Benchmark for zircon-type YbPO4

Lattice constant c: calculated: SCAN 5.952 Å; rev-vdW-DF2 6.033 Å; HSE06+D3 5.942 Å; DFT (PBE) 6.048 Å; B3LYP 6.021 Å; HSE06 hybrid DFT 5.962 Å; DFT (PBEsol) 5.984 Å; r2SCANh 5.957 Å; r2SCAN0 5.945 Å; DFT-LDA 5.931 Å; r2SCAN+D3 5.957 Å; PBE0 5.967 Å; HSEsol 5.925 Å; r2SCAN meta-GGA 5.974 Å | expt.: 5.98 Å (zircon); 5.966 Å (tetragonal)
Highest zone-center phonon (calculated without LO-TO splitting): calculated: r2SCAN+rVV10 1068 cm⁻¹; RPBE 979 cm⁻¹; r2SCAN+D4 1069 cm⁻¹; PET-OMat, harmonic, on a structure that the potential relaxed and DFT didn't 1023 cm⁻¹; DFT-LDA 1059 cm⁻¹; revPBE 985 cm⁻¹; DFT (PBE) 1002 cm⁻¹; revPBE+D3 1019 cm⁻¹; PBE+D3 1019 cm⁻¹; DFT (PBEsol) 1030 cm⁻¹ | expt.: 1065 cm⁻¹ (295 K, micro-Raman)
Volume: calculated: AM05 11.75 Å³/atom; DFT (PBEsol) 11.64 Å³/atom; r2SCAN meta-GGA 11.59 Å³/atom; HSEsol 11.38 Å³/atom; RPBE 12.6 Å³/atom; BLYP 12.44 Å³/atom; DFT (PBE) 12.12 Å³/atom; BEEF-vdW 12.35 Å³/atom; HSE06 hybrid DFT 11.67 Å³/atom; DFT-LDA 11.24 Å³/atom; PBE0 11.65 Å³/atom; B3LYP 11.9 Å³/atom; SCAN 11.45 Å³/atom; optB86b-vdW 11.81 Å³/atom | expt.: 11.52 Å³/atom (diffraction)